Calculated properties

Mg2PdZn (space group Fm-3m, no. 225), (110) face, film thickness 4.6 Å; r2SCAN; computed bandgap: 0.00 eV
Al4AsP3 (space group R3m, no. 160), (11-20) face, film thickness 3.9 Å; HSE06+D3(BJ); computed bandgap: 2.96 eV
AgBeP (space group P4/nmm); PBE; computed bandgap: 0.00 eV
ZB InP, (110) face, film thickness 16.9 Å; PBE0@PBE; computed bandgap: 2.13 eV [experimental value: bulk InP (F-43m): band gap = 1.35 eV (300 K)]
CaCd2Sb2 (space group P-3m1), (10-11) surface, 14.2 Å film; HSE06@PBE; computed bandgap: 1.03 eV
CGe2O2 (space group I-4m2, no. 119), 2D sheet, 5 layers thick; PBEsol+D3(BJ); computed bandgap: 1.52 eV
Be2Ge2AsP3 (space group Pm); PBE (remark: doubtful: the gap is so narrow that the bands may be crossed or inverted); computed bandgap: 0.07 eV
SnGeO4 (space group I41/a), (001) surface, 5.4 Å film; HSE06@PBE; computed bandgap: 3.10 eV
AuPd, (001)-cut slab, parent-cubic {111} orientation, thickness of about 12 Å, with replacement of the outermost palladium by silver; PBEsol; computed bandgap: 0.00 eV
AgIn, (100)-cut slab, thickness: approx. 7 Å, indexing: ordered cell; r2SCAN; computed bandgap: 0.00 eV
InPb (space group R-3m, no. 166); PBE; computed bandgap: 0.00 eV [experimental value: InPb (phase not stated): band gap = 0 eV (a metal, no gap)]
Ge2SSe (space group P21/m, no. 11), 2D sheet, 3 layers thick; HSE06@PBE; computed bandgap: 1.56 eV [experimental value: bulk Ge2SSe (alloy, Pnma): band gap = 1.38 eV (polarised absorption and photoreflectance)]
In2Ga2PAs3 (space group C2); r2SCAN; computed bandgap: 0.44 eV
CdHgSTe (space group R3m, no. 160), (11-20) face, film thickness 6.6 Å; PBE+D3; computed bandgap: 1.22 eV
MnSeO3 (space group Pnma); HSE06 (remark: not the ground state); computed bandgap: 4.19 eV
AuIn2Sb2 (space group P2/c, no. 13), (001) face, film thickness 11.4 Å; PBE+D3(BJ); computed bandgap: 0.00 eV
BaNaP (space group P-62m, no. 189), (10-10) face, film thickness 13.6 Å; PBEsol; computed bandgap: 0.62 eV
TaTiW2 (space group Cmm2, no. 35), (010) face, film thickness 6.8 Å; PBE; computed bandgap: 0.00 eV
Mo2O2S6VW (space group Cm, no. 8); PBE+D3(BJ); computed bandgap: 0.00 eV
Hf2TiS6 (space group C2/m), sheet, 1 layer; LDA; computed bandgap: 0.54 eV
Al2SSe (space group P-3m1, no. 164), 2D sheet, 1L; RPBE+D3; computed bandgap: 2.09 eV
Ag3KSe2 (space group C2/m, no. 12), (100) face, film thickness 15.1 Å; PBE; computed bandgap: 0.00 eV [experimental value: bulk Ag3KSe2 (C2/m): band gap = 1.0 eV (powder, UV-vis spectroscopy)]
GaS (space group R-3m, no. 166); PBEsol+D3(BJ); computed bandgap: 1.30 eV [experimental value: GaS (3-layer polytype, R-3m): band gap = 2.55 eV (film, room-temperature photoluminescence)]
Ge2Sr (space group P-3m1, no. 164), (11-20) face, film thickness 4.1 Å; HSE06; computed bandgap: 0.34 eV
CdO (space group Fm-3m), (001) surface, 21.2 Å film; PBEsol; computed bandgap: 0.00 eV [experimental value: bulk CdO (Fm-3m): band gap = 0.8 eV]
AgLi2P (space group P63/mmc, no. 194), (0001) face, film thickness 15.3 Å; LDA (VWN); computed bandgap: 0.00 eV
3R-Cl2Zr, 2D sheet, 1L; HSE06@PBE; computed bandgap: 1.53 eV
Al2In2N3P (space group Cm, no. 8), (010) face, film thickness 8.8 Å; PBEsol; computed bandgap: 0.87 eV
HfN (space group Immm, no. 71); LDA; computed bandgap: 0.00 eV [experimental value: HfN (Fm-3m): band gap = 0 eV (a metal, no gap)]
AlGaN2 (space group P3m1, no. 156), (11-20) face, film thickness 4.7 Å; PBE0@PBE; computed bandgap: 3.57 eV
Mg4Se3Te5Zn4 (space group Pm, no. 6); HSE06@PBE; computed bandgap: 1.96 eV
sulvanite Cu3S4V; LAK; computed bandgap: 1.25 eV [experimental value: band gap = 1.55 eV (powder, optical spectroscopy)]